DFT results

hexagonal NpO9Rb2Si3 (space group P63/m) by r²SCAN+U => NN Si–O separation 1.60 angstrom, NN Np–O separation 2.24 angstrom, NN Rb–O separation 2.96 angstrom
tetragonal gallium phosphate (GaPO4) (space group I-4) by HSE06 => computed smallest direct gap 7.10 eV, computed E_g^SOC 6.82 eV [expt.: GaPO4 (P3121): band gap = 7.1 eV]